Calculations on tetragonal RbScO2 in I-42d, No. 122 with MACE-MPA-0 (machine-learned potential) yield a bulk modulus of 50 GPa.
Calculations on NaLiSe in F-43m with PBEsol yield a bulk modulus of 30 GPa.
Calculations on triclinic ordered AgMgInTe0.5Se2.5 in P1, No. 1 with PBEsol yield a bulk modulus of 49 GPa.
Calculations on monoclinic Zr5W in C2/m, No. 12 with MACE-MPA-0 (machine-learned potential) yield a bulk modulus of 97 GPa.
Calculations on rhombohedral CdB2PbO6 in R-3, No. 148 with revPBE0 yield a bulk modulus of 126 GPa.
Calculations on half-Heusler LiAlGe with PBEsol yield a bulk modulus of 60 GPa.
Calculations on hexagonal Ni3Pb in P6_3/mmc, No. 194 with HSE06 yield a bulk modulus of 160 GPa.
Calculations on K2ZrRuO6 in Fm-3m with PBEsol yield a bulk modulus of 170 GPa.
Calculations on trigonal Ba3Hf2TiO9 in P-3m1, No. 164 with PBEsol yield a bulk modulus of 172 GPa.
Calculations on orthorhombic ordered Hf0.25Ti0.75N in Pmmm, No. 47 with PET-OMAD-S (machine-learned potential) yield a bulk modulus of 247 GPa.
Calculations on cubic Rb2NaCaF6 in Fm-3m, No. 225 with PBEsol yield a bulk modulus of 34 GPa.
Calculations on tetragonal ScCuTe2 in P-42_1m, No. 113 with GAM yield a bulk modulus of 36 GPa.
Calculations on tetragonal TaNb2C3 in P4/nmm, No. 129 with PET-OMat-S (machine-learned potential) yield a bulk modulus of 295 GPa.
With BLYP, we obtain for LaScAg2F8 in I4/mmm a bulk modulus of 84 GPa.
With r2SCAN, we obtain for hexagonal GdIr3Pt2 in P6/mmm, No. 191 a bulk modulus of 238 GPa.
Calculations on orthorhombic ordered Mg0.25Zn0.75Se0.25S0.5Te0.25 in Amm2, No. 38 with PET-MAD-S 1.6 (machine-learned potential) yield a bulk modulus of 59 GPa.
Calculations on orthorhombic IrPtCuAl in Pmmm, No. 47 with HSE06 yield a bulk modulus of 230 GPa.
With PET-OMat-S (machine-learned potential), we obtain for orthorhombic MgScPt in Cmcm, No. 63 a bulk modulus of 96 GPa.
With PBEsol, we obtain for orthorhombic ordered Zr0.5Ti0.5C in Pmmn, No. 59 a bulk modulus of 247 GPa.
Calculations on cubic ScTaMo4 in F-43m, No. 216 with PBEsol yield a bulk modulus of 211 GPa.
With PET-MAD-S 1.6 (machine-learned potential), we obtain for cubic Ir7In in Fm-3m, No. 225 a bulk modulus of 270 GPa.
Calculations on Ag2PbSeTe2 in Cmc21 with PBEsol yield a bulk modulus of 45 GPa.
With PET-OMat-S (machine-learned potential), we obtain for cubic Ni6Zn2N in Fm-3m, No. 225 a bulk modulus of 176 GPa.
Calculations on tetragonal B2NP in P-4m2, No. 115 with PBEsol yield a bulk modulus of 237 GPa.
With r2SCAN, we obtain for zinc-blende BeS a bulk modulus of 97 GPa. Experimentally, it has a bulk modulus of 105 GPa.
Calculations on BaRaCaSO6 in F-43m with PET-MAD-S 1.6 (machine-learned potential) yield a bulk modulus of 128 GPa.
With HSE06, we obtain for ZrGaAl2 in I4/mmm a bulk modulus of 110 GPa.
Calculations on orthorhombic Mg3ZrSc2Pd6 in Immm, No. 71 with PBEsol yield a bulk modulus of 119 GPa.
With rVV10, we obtain for AgPCO in P21/m a bulk modulus of 15 GPa.
Calculations on tetragonal BeTe in P4_2/mnm, No. 136 with LDA yield a bulk modulus of 59 GPa. Experiment gives BeTe (zinc blende (B3), F-43m) a bulk modulus of 66.8 GPa (powder, 300 K).
Calculations on tetragonal YAu2Al2 in I4/mmm, No. 139 with HSE06 yield a bulk modulus of 108 GPa.
With PBEsol, we obtain for orthorhombic TaNbMn in Ima2, No. 46 a bulk modulus of 214 GPa.